Within HSE06@PBE, Y2GeSiO7 in No. 6 is found to have a computed Eg of 5.96 eV.
Within PBE+U, RbCrOF3 in No. 55 is found to have a total magnetic moment per atom of 0.00 μB per atom.
Ag in No. 229 was studied in PBEsol+SOC, where its volume per atom equals 16.7 Å^3/atom. Experiment gives Ag (Fm-3m) a volume of 17.05 Å³/atom (293 K, diffraction).
Pb2SnTiO6 in No. 123 was studied in DFT-PBE (remark: doubtful), where its me* equals 0.76 m₀.
Ho5Ni2Sb in No. 140 was studied in DFT-PBE, where its ΔHf equals -0.55 eV per atom.
Within optB88-vdW, PtSSe in No. 156 (uniaxial ε_[1-100] = +2%, ε⊥ = 0) is found to have an electronic DOS in a window of about ±0.4 eV centered on the Fermi energy of 0.207 states/eV per atom.
Within DFT-PBE, Hf3Zr2N5 in R-3m (+1.5% uniaxial strain along [010]) is found to have a volume per atom of 11.9 Å^3/atom.
CuTiO2 in No. 166 was studied in DFT-PBE, where its electronic DOS in a window of about ±0.2 eV centered on the Fermi energy equals 0.567 states/eV per atom and its mean magnitude of the group velocity on the Fermi surface equals 2.994 10⁵ m/s.
olivine-type Mg2SnS4 (-1.2% [010] uniaxial strain) was studied in DFT-PBE, where its me* equals 0.29 m₀.
Within DFT-PBEsol, WMoC in No. 156 (-4.5% [1-100] uniaxial strain) is found to have a volume per atom of 12.0 Å^3/atom.
KCu3O2 in R-3m was studied in DFT-HSE06, where its computed min. direct gap equals 3.042 eV.
Within PBE+D3(BJ), TaSe2 in No. 166 is found to have an electronic DOS in a window of about ±0.2 eV centered on the Fermi energy of 0.523 states/eV per atom, a mean magnitude of the group velocity on the Fermi surface of 5.319 10⁵ m/s, a free-carrier plasma energy averaged over all directions of 4.473 eV, a Drude plasma frequency for light polarized in the basal plane of 5.233 eV, an ωp ∥ c of 2.291 eV and a ρ × λ (directional average) of 14.28 10⁻¹⁶ Ω m². Experiment gives TaSe2 (P63/mmc) a plasma energy of 0.746 eV (single crystal, along c, polarised reflectivity) and a plasma energy of 0.746 eV (along c, from the spectral weight below 2,000 cm⁻¹, by infrared reflectivity, on a single crystal).
Hf2WTiO8 in Pm was studied in revPBE, where its total magnetic moment per atom equals 0.08 μB per atom.
Within DFT-r2SCAN, TiRuO3 in No. 161 ((0001) biaxial strain, ε∥ = -3%, ε⊥ = 0) is found to have a strain energy Es of 30.29 meV atom⁻¹ and a ⟨σ∥⟩ (tension positive) of -16.24 GPa.
NbWTi2O8 in P2/m was studied in DFT-PBEsol, where its lattice parameter a equals 4.752 Å, its b equals 2.889 Å, its c lattice constant equals 9.508 Å, its D_calc equals 6.369 g cm⁻³, its avg. NN distance rNN equals 1.966 Å and its lattice parameter β (conventional cell) equals 91.70 deg.
Hf2V in No. 164 (-2% biaxial strain parallel to (0001)) was studied in PW91, where its electronic DOS in a window of about ±0.2 eV centered on the Fermi energy equals 1.061 states/eV per atom.
Within DFT-PBE, Sc2NbCo5B2 in No. 127 is found to have a highest spin moment of any atom of 0.000 μB.
Within LAK, Ba2TiSnO6 in No. 123 (under 8 GPa) (remark: doubtful) is found to have a me* of 2.92 m₀.
Within DFT-PBEsol, HfPbSi2O8 in No. 119 is found to have a ΔHf of -2.56 eV per atom.
MoWS2Se2 in No. 187 (+0.75% biaxial strain parallel to (0001)) was studied in GFN1-xTB (tight binding), where its mh* (harmonic average over directions) equals 1.019 m₀, its strain energy Es equals 1.219 meV atom⁻¹ and its ⟨σ∥⟩ (tension positive) equals 1.429 GPa.
BeY2P2S in No. 187 was studied in DFT-r2SCAN, where its computed Eg equals 1.34 eV.
Within PET-OMat-S (machine-learned potential), Ge3Si5 in No. 156 (+3.6% shear, axes [1-100] and [11-20]) is found to have a strain energy Es of 4.493 meV atom⁻¹ and a shear stress σs of 1.893 GPa.
Pb2Bi2Te5 in No. 164 was studied in optB88-vdW, where its ΔHf equals -0.29 eV per atom. When it is measured, the formation enthalpy is -225 kJ/mol.
Within DFT-r2SCAN, K6NbPSe8 in No. 146 is found to have a ΔHf of -1.17 eV per atom.
Within DFT-PBE, In2GaAs3 in I-4m2 (-2.4% biaxial strain in the (001) plane, other dimensions held) (remark: without LO-TO splitting) is found to have a highest optical phonon frequency at Γ of 250 1/cm.
Within DFT-r2SCAN, L12 ScGa3 (remark: doubtful) is found to have an electronic DOS in a window of about ±0.2 eV centered on the Fermi energy of 0.424 states/eV per atom and a mean magnitude of the group velocity on the Fermi surface of 6.304 10⁵ m/s.
CdAl2S4 in No. 227 (lattice fixed to that of ZnAl2S4) was studied in PET-OMat-S (machine-learned potential) (remark: without LO-TO splitting), where its highest optical phonon frequency at Γ equals 467 1/cm. Measurements on unstrained CdAl2S4 (I-4) find a highest zone-centre phonon of 449 cm⁻¹ (single crystal, Raman scattering).
NbN in No. 109 was studied in DFT-r2SCAN, where its computed Eg equals 0.55 eV. In the lab, NbN (phase not stated) shows a band gap of 0 eV (a metal, no gap).
Within DFT-PBE, cubic perovskite SrRuO3 (remark: not the ground state) is found to have a total magnetic moment per atom of 0.41 μB per atom. As measured, SrRuO3 (orthorhombic distorted perovskite (GdFeO3 type), Pnma) has a saturation moment per atom of 0.28 μB (high-field magnetization).
Co3NiFe4 in No. 229 was studied in MACE-MPA-0 (machine-learned potential), where its bulk modulus equals 199 GPa.
MoFe2Al in No. 139 (-4.5% biaxial strain parallel to (001)) was studied in DFT-r2SCAN, where its highest spin moment of any atom equals 2.408 μB, its strain energy Es equals 39.31 meV atom⁻¹ and its ⟨σ∥⟩ (tension positive) equals -7.459 GPa.
MgZnTe2 in No. 156 was studied in DFT-PBE, where its D_calc equals 4.476 g cm⁻³, its avg. NN distance rNN equals 2.716 Å, its lattice parameter a equals 4.473 Å, its c lattice constant equals 7.386 Å and its avg. NN distance at the Mg site (4 neighbors) equals 2.788 Å.